Calculated properties

* FeTiN2 (space group P63/mmc): r2SCAN theoretical density 5.74 g/cc, formation energy with respect to competing phases 66 meV atom⁻¹, atomisation energy per atom 5.71 eV per atom
* TlMnCrSe3 (space group Cmcm): r2SCAN largest atom-resolved magnetic moment 3.99 Bohr magnetons, saturation magnetisation μ_0M_s 0.00 T, magnitude of the spin polarisation of the Fermi-level density of states 0.0 %, energy change from FM to the most stable non-FM ordering -85 meV per magnetic atom
* PbSe (space group Pm-3m): r2SCAN+rVV10 atomic volume 26.1 Å3/atom; vs experiment: PbSe (Fm-3m): volume 28.45 Å³/atom (120 K, diffraction)
* Ba3ThSe7 (space group Imm2): r2SCAN+rVV10 atomic volume 31.5 Å3/atom
* BeCl2 (space group I-43m): r2SCAN0 calculated minimum vertical gap between the valence and conduction bands 9.24 eV, theoretical density 0.84 g/cc, formation energy with respect to competing phases 9 meV atom⁻¹; vs experiment: BeCl2 (phase not stated): density 1.9 g/cm³ (298 K)
* TiNi2Rh (space group P4/mmm): r2SCAN theoretical density 9.03 g/cc, formation energy with respect to competing phases -22 meV atom⁻¹, atomisation energy per atom 5.41 eV per atom, DOS at E_F 0.46 per eV per atom
* TiVI6 (space group Fdd2): r2SCAN+rVV10 theoretical density 5.12 g/cc, atomisation energy per atom 3.17 eV per atom
* SrNi4P2 (space group P42/mnm): r2SCAN theoretical density 6.75 g/cc, atomisation energy per atom 4.47 eV per atom, DOS at E_F 0.776 per eV per atom
* Ag2PdBr6 (space group Fddd): r2SCAN heat of formation -0.38 eV per atom
* LiBe(CO3)F (space group R3): r2SCAN r2SCAN high-frequency relative permittivity 2.02
* CsHg2Br5 (space group I4/mcm): r2SCAN+rVV10 atomic volume 36.9 Å3/atom; vs experiment: CsHg2Br5 (P21/m): volume 35.19 Å³/atom (diffraction)
* NdMnReO6 (space group P21): r2SCAN+U heat of formation -2.52 eV per atom